Calculated properties

- cubic tricopper arsenide: r2SCAN meta-GGA modulus of rigidity (G) 42 GPa
- tetragonal In2 P1 S1 in I41/amd, tetragonal: r2SCAN meta-GGA modulus of rigidity (G) 42 GPa, elastic modulus (E) 107 GPa
- trigonal C3 Mo2 Ti1 in P-3m1, trigonal: r2SCAN meta-GGA modulus of rigidity (G) 170 GPa, elastic modulus (E) 433 GPa
- TeS2 in R-3m: r2SCAN+rVV10 modulus of rigidity (G) 17 GPa, elastic modulus (E) 44 GPa
- hexagonal Be1 C1 Zr1 in P63/mmc, hexagonal: r2SCAN meta-GGA modulus of rigidity (G) 206 GPa, elastic modulus (E) 469 GPa
- monoclinic Se1 Si1 Te2 Tl2 in P21/c, monoclinic: r2SCAN+rVV10 modulus of rigidity (G) 9 GPa, elastic modulus (E) 24 GPa
- monoclinic CmVO4 in P21/c, monoclinic: r2SCAN+U modulus of rigidity (G) 45 GPa, elastic modulus (E) 120 GPa
- Ag2Mg5Cd3I18 in P321: r2SCAN+rVV10 modulus of rigidity (G) 9 GPa, elastic modulus (E) 23 GPa
- ilmenite-type zinc metagermanate in R-3, rhombohedral: r2SCAN meta-GGA modulus of rigidity (G) 63 GPa, elastic modulus (E) 169 GPa
- TiSe3 in P21/m: r2SCAN+rVV10 modulus of rigidity (G) 23 GPa, elastic modulus (E) 57 GPa
- cubic Li1 Mg1 in Fd-3m, cubic: r2SCAN meta-GGA modulus of rigidity (G) 13 GPa, elastic modulus (E) 33 GPa
- O3-Na3Ni2SbO6: r2SCAN+U modulus of rigidity (G) 75 GPa, elastic modulus (E) 187 GPa
- TlYTe4 in P4/nbm: r2SCAN+rVV10 modulus of rigidity (G) 20 GPa, elastic modulus (E) 52 GPa
- rock-salt mercury telluride in Fm-3m, cubic: r2SCAN+rVV10 modulus of rigidity (G) 19 GPa, elastic modulus (E) 52 GPa; vs experiment: HgTe (F-43m): shear modulus = 14.7 GPa, Young's modulus = 39.4 GPa (290 K, Hill average from single-crystal stiffnesses)
- tetragonal beryllium silicon nitride (BeSiN2) in P-42c, tetragonal: r2SCAN+rVV10 modulus of rigidity (G) 191 GPa, elastic modulus (E) 455 GPa
- CaB4 in P4/mbm: r2SCAN meta-GGA modulus of rigidity (G) 121 GPa, elastic modulus (E) 286 GPa
- hexagonal Se2 Te1 Zr3 in P-62m, hexagonal: r2SCAN meta-GGA modulus of rigidity (G) 69 GPa, elastic modulus (E) 173 GPa
- orthorhombic O12 Si5 Zn2 in P212121, orthorhombic: r2SCAN meta-GGA modulus of rigidity (G) 38 GPa, elastic modulus (E) 86 GPa
- tetragonal Co4 Ge2 Mn1 V1 in I41/amd, tetragonal: r2SCAN meta-GGA modulus of rigidity (G) 101 GPa, elastic modulus (E) 261 GPa
- YNb3O6 in P-62m: r2SCAN meta-GGA modulus of rigidity (G) 102 GPa, elastic modulus (E) 256 GPa
- tetragonal silver zinc tin sulfide (Ag2ZnSnS4) in I-42m, tetragonal: r2SCAN meta-GGA modulus of rigidity (G) 18 GPa, elastic modulus (E) 49 GPa
- rhombohedral Mn3 Si4 Tc1 in R3, rhombohedral: r2SCAN meta-GGA modulus of rigidity (G) 104 GPa, elastic modulus (E) 259 GPa
- rhombohedral Ca3 Hf5 N8 in R-3m, rhombohedral: r2SCAN meta-GGA modulus of rigidity (G) 163 GPa, elastic modulus (E) 388 GPa
- ZnRh2Se4 in Fd-3m: r2SCAN+rVV10 modulus of rigidity (G) 39 GPa, elastic modulus (E) 103 GPa
- NiAs-type magnesium polonide: r2SCAN+rVV10 modulus of rigidity (G) 20 GPa, elastic modulus (E) 52 GPa
- Cu4MoO5 in I-4: r2SCAN+rVV10 modulus of rigidity (G) 15 GPa, elastic modulus (E) 41 GPa
- tetragonal Ta1 W1 in P4/nmm, tetragonal: r2SCAN meta-GGA modulus of rigidity (G) 102 GPa, elastic modulus (E) 270 GPa
- ZnGa2GeP4 in I-42m: r2SCAN meta-GGA modulus of rigidity (G) 57 GPa, elastic modulus (E) 139 GPa
- rhombohedral Hf1 Lu1 N2 in R-3m, rhombohedral: r2SCAN meta-GGA modulus of rigidity (G) 179 GPa, elastic modulus (E) 428 GPa
- FeRh3O6 in R3: r2SCAN+U modulus of rigidity (G) 93 GPa, elastic modulus (E) 247 GPa
- orthorhombic B4 Co1 Li1 in Pbam, orthorhombic: r2SCAN meta-GGA modulus of rigidity (G) 132 GPa, elastic modulus (E) 321 GPa
- monoclinic Rh1 Sn1 Zr1 in Cm, monoclinic: r2SCAN meta-GGA modulus of rigidity (G) 62 GPa, elastic modulus (E) 161 GPa